DFT results

According to DFT-LDA, a (001)-oriented film of W2Re (about 13 Å thick ({110} on the underlying cubic axes), with Nb for the outermost W) has a calculated band gap of 0.00 eV.
According to DFT (PBE), 3R-MoS2 (R3m, #160) has a calculated band gap of 0.75 eV.
In experiments on GeSe (Pnma), the band gap is 1.26 eV (nanostructure, 4 layers, diffuse reflectance). At the HSE06@PBE level, a free-standing 2D crystal of α-GeSe (Pnma, #62) (2 layers) shows a calculated band gap of 1.47 eV.
At the PBE+D3(BJ) level, a sheet of Sb2Se2Te (R-3m) (2 layers) shows a calculated band gap of 0.43 eV.
According to DFT (PBEsol), a (110)-oriented film of BaTe (about 10 Å thick, with Pb for the outermost Ba) has a calculated band gap of 0.78 eV.
Measurements on PtSe2 (1T bilayer, P-3m1) find a band gap of 0.62 eV (few layers, film, 2 layers, scanning tunneling spectroscopy). According to DFT (PBE), a free-standing 2D crystal of CdI2-type PtSe2 (1 layer) has a calculated band gap of 1.32 eV.
At the DFT-LDA level, a sheet of Ge4H (with Br for the outermost H) shows a calculated band gap of 0.00 eV.
According to HSE06 hybrid DFT, SnGeSi14 (Amm2, #38) has a calculated band gap of 0.99 eV.
Experiment gives Ge2SSe (alloy, Pnma) a band gap of 1.38 eV (polarised absorption and photoreflectance). According to HSE06@PBE, Ge2SSe (P21/m) has a calculated band gap of 1.70 eV.
According to vdW-DF-cx, a free-standing 2D crystal of Bi2InSbS2Te4 (Pm, #6) (3 layers) has a calculated band gap of 0.35 eV.
In the lab, bulk Ga2O3 (β, C2/m) shows an optical gap of 4.7 eV (single crystal, (100) face, UV transmission). According to PW91, the (100) face of β-Ga2O3 (17.9 Å film) has a calculated band gap of 2.18 eV.
At the vdW-DF2 level, the (11-20) face of K2HCl (R-3m, #166) (4.3 Å film) shows a calculated band gap of 3.49 eV.
According to DFT (PBE), the (10-10) face of Ta2NbN3 (P-62m, #189) (13.3 Å film) has a calculated band gap of 0.00 eV.
According to HSE06 hybrid DFT, ScGaAl2P4 (P1, #1) has a calculated band gap of 2.34 eV.
At the r2SCAN meta-GGA level, Mg2AsBr (R-3m, #166) shows a calculated band gap of 1.23 eV.
At the SCAN level, a (001)-oriented film of TiAl4 (about 10 Å thick ({310} on the underlying cubic axes), with Pt for the outermost Al) shows a calculated band gap of 0.00 eV.
When bulk TiO2 (anatase, I41/amd) is measured, the band gap is 3.2 eV (bulk). At the HSE06 hybrid DFT level, the (110) face of anatase (TiO2) (4.0 Å film) shows a calculated band gap of 3.44 eV.
At the DFT (PBEsol) level, half-Heusler ScAuSn (F-43m) (remark: doubtful: the gap is so narrow that the bands may be crossed or inverted) shows a calculated band gap of 0.14 eV.
According to r2SCAN+D3(BJ)-ATM, the (001) surface of Li2TiF6 (P42/mnm) (9.1 Å film) has a calculated band gap of 5.18 eV.
Experimentally, bulk PtTe (R-3m) has a band gap of 0 eV (a metal, no gap). At the rev-vdW-DF2 level, a free-standing 2D crystal of PtTe (R-3m, #166) (1 layer) shows a calculated band gap of 0.00 eV.
In experiments on bulk AlN (adamantine, P63mc), the band gap is 6.2 eV (300 K). According to PBE+D3(BJ), the (10-10) face of w-AlN (10.8 Å film) has a calculated band gap of 2.65 eV.
Experiment gives bulk Cd (P63/mmc) a band gap of 0 eV (a metal, no gap). At the WC level, the (10-10) face of hcp Cd (P6_3/mmc, #194) (7.6 Å film) shows a calculated band gap of 0.00 eV.
At the DFT (PBE) level, the (110) face of LaNO4 (I4_1/amd, #141) (7.5 Å film) shows a calculated band gap of 3.05 eV.
As measured, bulk BN (hexagonal, P63/mmc) has a band gap of 6.4 eV (approximate). At the revPBE level, the (10-10) face of w-BN (P6_3mc, #186) (8.9 Å film) shows a calculated band gap of 3.79 eV.